Task: estimate the r2SCAN+D3(BJ)-ATM result for a substitutional Hg impurity at the Ga site (Hg_Ga) in BaGaAl in No. 129 (1-in-8 replacement).
Answer: theoretical E_LUMO − E_HOMO 0.000 eV

Q: What does MACE-MPA-0 (machine-learned potential) give for a neutral vacant B site (Va_B) (site 3 of 3) in Ga2AlB3As6 in No. 8 (48-atom simulation cell, with respect to the elemental phases)?
A: The defect formation energy is 0.19 eV.

Q: What does r2SCAN give for a substitutional Zn impurity at the Au site (Zn_Au) (site 4 of 5) in Sr4Au5Ge3 in No. 8 (1-in-15 replacement)?
A: The mean density of states in a window of roughly ±0.4 eV centred on E_F is 0.302 states/eV per atom.

Q: What does r2SCAN give for a (110) slab of Pt4Pd4Bi in No. 139 (12.0 Å thick)?
A: The electron work function is 5.39 eV.

Q: What does PBEsol give for a substitutional Ga impurity at the In site (Ga_In) (6-fold site) in In7Sn3 in No. 186 (1-in-28 replacement)?
A: The mean density of states in a window of roughly ±0.4 eV centred on E_F is 0.507 states/eV per atom.

Q: What does HSE06 give for a (101) slab of Ni5CuAl4 in No. 123 (11.3 Å thick)?
A: The theoretical band gap is 0.00 eV.

Task: estimate the r2SCAN+D3(BJ)-ATM result for a (110) slab of Ta5Rh in No. 123 (6.9 Å thick).
Answer: surface energy per unit area 2.94 J/m²

Q: What does MACE-MPA-0 (machine-learned potential) give for CuAuLi8 in No. 88?
A: The mixing energy relative to AuLi4 and CuLi4 in the I4/m structure is -0.101 meV atom⁻¹.

Q: What does HSE06 give for a (111) slab of L12 TiIr3 (6.6 Å thick) (remark: doubtful: it includes the strain energy of another functional's geometry)?
A: The surface energy per unit area is 2.89 J/m².

Task: estimate the HSE06 result for a (110) slab of Y3ScIr4 in No. 123 (9.3 Å thick) (remark: doubtful: it includes the strain energy of another functional's geometry).
Answer: surface energy per unit area 1.71 J/m²

Q: What does r2SCAN give for a substitutional Ca impurity at the Y site (Ca_Y) in YPd7 in No. 225 (1-in-4 replacement)?
A: The mean density of states in a window of roughly ±0.4 eV centred on E_F is 1.052 states/eV per atom.

Task: estimate the HSE06 result for a neutral vacant O site (Va_O) in BaSbAsO6 in No. 149 (calculated in a cell of 27 atoms).
Answer: theoretical widest band gap in the vicinity of the Fermi level 3.510 eV and theoretical E_LUMO − E_HOMO 3.510 eV

Task: estimate the r2SCAN result for a (110) slab of Sr4Mg3 (about 9 Å thick, with zinc in place of the outermost magnesium) (remark: doubtful).
Answer: mean density of states in a window of roughly ±0.2 eV centred on E_F 0.789 states/eV per atom

Q: What does SevenNet-0 (machine-learned potential) give for TbNi2P2 in I4/mmm?
A: The mean atomic volume is 14.2 Å^3/atom.
In experiments on it, the volume is 14.01 Å³/atom (diffraction).

Q: What does HSE06 give for the (010) surface of CaTa2O6 in C2/m (3.8 Å film)?
A: The surface energy per unit area is 0.83 J/m².

Task: estimate the BEEF-vdW result for a neutral vacant Ag site (Va_Ag) in Co2AgCu in No. 139 (calculated in a cell of 36 atoms).
Answer: mean density of states in a window of roughly ±0.4 eV centred on E_F 1.099 states/eV per atom, spin polarization near the Fermi level -73.64 %, net spin magnetic moment per cell 31.31 μ_B and max. atomic spin moment m_s 1.790 μ_B

Q: What does HSE06 give for a (001) slab of Sc2Ta3C4 in No. 12 (20.6 Å thick) (remark: doubtful: it includes the strain energy of another functional's geometry)?
A: The surface energy per unit area is 1.76 J/m².

Q: What does TM give for a (11-20) slab of CaZnSbH in No. 166 (10.8 Å thick)?
A: The conduction band minimum below the vacuum level is 3.30 eV.

Task: estimate the r2SCAN result for the (10-10) surface of Hf4CN3 in P-3m1 (10.9 Å film).
Answer: surface energy per unit area 2.43 J/m²

Q: What does r2SCAN give for a neutral Pd vacancy (12-fold site) in Pd6SnSb2 in P-62m (27-atom cell)?
A: The average nearest-neighbor outward relaxation at the defect site is -0.036 angstrom and the maximum displacement of a host atom from its unrelaxed position is 0.096 angstrom.

Q: What does PBEsol give for Hf substituting for Nb (12-fold site) in Nb5Se4 in I4/m (1 in 15)?
A: The substitution energy is -0.17 eV.

Q: What does r2SCAN give for a substitutional Pb impurity at the Al site (Pb_Al) in a sheet of aluminum chloride (1-in-8 replacement)?
A: The a is 6.099 angstrom, the thickness excluding van der Waals radii is 2.915 angstrom, the mean distance between the dopant and its 6 nearest neighbours is 2.683 angstrom and the ΔA_atom/A_atom is 4.648 %.

Task: estimate the r2SCAN result for a substitutional Si impurity at the Bi site (Si_Bi) in orthorhombic bismuth chromite (1-in-8 replacement) (remark: not the ground state).
Answer: net spin magnetic moment per cell 23 μ_B and max. atomic spin moment m_s 2.528 μ_B

Q: What does SevenNet-l3i5 (machine-learned potential) give for CsZnCdBO3Cl2 in R3?
A: The transverse wave speed c_T in a polycrystalline solid is 1.782 km s⁻¹ and the Θ_D (elastic) is 199.9 K.

Task: estimate the r2SCAN+D3(BJ) result for a substitutional P impurity at the Se site (P_Se) in 2H-niobium diselenide (1-in-36 replacement).
Answer: a 3.472 angstrom, lattice constant c 12.89 angstrom, mean distance between the dopant and its 3 nearest neighbours 2.433 angstrom and per-atom volume change ΔV/V_0 0.350 %

Task: estimate the r2SCAN result for a (001) slab of Y2Pt6Si in No. 12 (11.7 Å thick).
Answer: mean density of states in a window of roughly ±0.2 eV centred on E_F 0.387 states/eV per atom

Task: estimate the PBEsol result for a neutral vacant Al site (Va_Al) (next to 9 Al and 3 Ga) in Ga2Al3 in No. 166 (calculated in a cell of 65 atoms).
Answer: average nearest-neighbor outward relaxation at the defect site -0.058 angstrom and maximum displacement of a host atom from its unrelaxed position 0.108 angstrom

Q: What does HISS give for a (110) slab of Sc8Hf2Zr in No. 2 (8.6 Å thick)?
A: The theoretical band gap is 0.00 eV.

Task: estimate the r2SCAN result for a neutral C vacancy (site 5 of 7) in Si5C7 in Pm (24-atom cell, Si-rich).
Answer: defect formation energy 1.98 eV

Q: What does HSE06 give for a (100) slab of Sc2V3O8 in No. 12 (5.0 Å thick)?
A: The magnetic moment per atom is 0.38 μB per atom.

Q: What does MACE-MPA-0 (machine-learned potential) give for Sr2AgBi in Fm-3m?
A: The mean atomic volume is 33.3 Å^3/atom.

Task: estimate the PBEsol result for a (10-10) slab of Pd2NiTe6 in No. 162 (17.9 Å thick).
Answer: mean density of states in a window of roughly ±0.2 eV centred on E_F 0.487 states/eV per atom